First-principles data

1. lanthanum manganese aluminum carbide (La3Mn3Al2C2) [P-4m2]: DFT (PBEsol) theoretical band-gap energy 0.00 eV
2. HAuO2 [Pmn21], on the lattice of HInO2: DFT (PBE) theoretical band-gap energy 0.00 eV
3. ordered Hf0.25Ti0.75O2 [Cmmm], +2% strain along the [100] axis, no transverse cell relaxation: r2SCAN meta-GGA theoretical band-gap energy 2.26 eV
4. orthorhombic ZnSiN2 [Pna21], +1% uniaxial strain along [100]: r2SCAN meta-GGA theoretical band-gap energy 3.85 eV
5. scandium gallium oxide (Sc3GaO6) [R3]: PW91 theoretical band-gap energy 4.22 eV
6. SnGe3Se2Te2 [Pm]: HSE06@PBE theoretical band-gap energy 0.86 eV
7. Mn-Co-Pt-Ni compound MnCoPtNi [Pmmm], (100)-plane biaxial strain: -2.25%: DFT (PBEsol) theoretical band-gap energy 0.00 eV
8. barium zirconium titanium oxide (Ba2ZrTiO6) [P4/mmm]: DFT (PBE) theoretical band-gap energy 2.33 eV [measured: Ba2ZrTiO6 (alloy, Pm-3m): band gap 3.3 eV (diffuse reflectance)]
9. scandium gallium aluminum oxide (ScGaAl2O6) [R3]: HSE06 hybrid DFT theoretical band-gap energy 6.55 eV
10. ordered ZnS0.875Se0.125 [P3m1]: HSE06@PBE theoretical band-gap energy 2.73 eV
11. potassium indium telluride (KInTe2) [I4/mcm]: DFT (PBEsol) theoretical band-gap energy 0.91 eV
12. CsKTeCl6 [F-43m], (111)-plane biaxial strain: +1.5%: DFT (PBE) theoretical band-gap energy 2.67 eV
13. Ge6SSe2Te3 [C2], (001)-plane biaxial strain: +0.5%: optB88-vdW theoretical band-gap energy 0.17 eV
14. yttrium titanium oxide (Y3TiO6) [P-62m], (0001)-plane biaxial strain: +1%: r2SCAN+rVV10 theoretical band-gap energy 0.00 eV
15. zinc aluminum oxide (ZnAl2O4) [Fd-3m], at the lattice parameters of ZnGa2O4: HSE06 hybrid DFT theoretical band-gap energy 5.14 eV
16. NaCl-type SrTe, (001)-plane biaxial strain: -0.8%: HSE06@PBE theoretical band-gap energy 2.35 eV [measured: unstrained SrTe (Fm-3m): smallest direct gap 3.6 eV (optical spectroscopy)]